Simulation summary

## GaAlIn₂Sc₂N₆ in Cm
PET-OMat-S (machine-learned potential) results
mean atomic volume: 14 Å3/atom

## ZnMg₂O₃ in Immm, +2% biaxial strain parallel to (010)
revPBE results
mean atomic volume: 10 Å3/atom

## Sn2Ge5Si in Fmm2
PBE+D3 results
mean atomic volume: 27 Å3/atom

## B2NAs in Cmm2
PBE+D3(BJ) results
mean atomic volume: 14 Å3/atom

## half-Heusler CoNbSb in F4̄3m, +1.6% biaxial strain parallel to (001)
LDA results
mean atomic volume: 17 Å3/atom

## ZrSi₃O₈ in P4̄m2, +1.5% biaxial strain parallel to (001)
PET-OMAD-S+D3(BJ) (machine-learned potential) results
mean atomic volume: 20 Å3/atom

## SnTiBa₂O₆ in P4/mmm, -2% biaxial strain parallel to (110)
PET-MAD-S 1.6 (machine-learned potential) results
mean atomic volume: 13 Å3/atom

## AlGa₄P₄As in Imm2
GFN1-xTB (tight binding) results
mean atomic volume: 22 Å3/atom

## niobium(II) sulfide in P6̄m2
r²SCAN results
mean atomic volume: 16 Å3/atom
observed: volume = 15.55 Å³/atom (diffraction)

## CaCuP in P63/mmc, -1.5% biaxial strain in the (0001) plane
PBEsol results
mean atomic volume: 18 Å3/atom

## Cd2ZnTe3 in P3m1
MACE-MPA-0 (machine-learned potential) results
mean atomic volume: 34 Å3/atom

## carborundum in I4̄m2, +1% biaxial strain parallel to (001)
PET-OMAD-S (machine-learned potential) results
mean atomic volume: 11 Å3/atom
observed: unstrained SiC (R3m): volume = 10.35 Å³/atom (diffraction)

## cinnabar HgTe in P3121
PET-MAD-S 1.6 (machine-learned potential) results
mean atomic volume: 33 Å3/atom
observed: HgTe (F-43m): volume = 33.85 Å³/atom (diffraction)

## rubidium cadmium trifluoride in Pm3̄m
LDA results
mean atomic volume: 16 Å3/atom

## HgMnK₂F₆ in I4/mmm
PBE+U results
mean atomic volume: 17 Å3/atom

## Zn₅CdO₆ in P3m1, under 4 GPa pressure
PBE results
mean atomic volume: 13 Å3/atom

## FeIr3 in Pm-3m
PBE results
remark: not the ground state
mean atomic volume: 14 Å3/atom

## Ge₂SiC in P3m1, +1.5% biaxial strain parallel to (0001)
LDA results
mean atomic volume: 16 Å3/atom

## Ti2SiGe in Pmma, +1% biaxial strain in the (010) plane
PBEsol results
mean atomic volume: 17 Å3/atom

## Ga4NPAs2 in Amm2
PBEsol results
mean atomic volume: 19 Å3/atom

## Mg2CdZnS4 in R-3m
PBEsol results
mean atomic volume: 18 Å3/atom

## Mn3RhN in Pm-3m
r²SCAN results
remark: doubtful: a missing or small moment may come from starting with too little spin, or none
mean atomic volume: 10 Å3/atom

## ZrFeTlF₇ in Cmcm
PBE+U results
mean atomic volume: 16 Å3/atom

## WSnO₅ in I4mm
SevenNet-l3i5 (machine-learned potential) results
mean atomic volume: 19 Å3/atom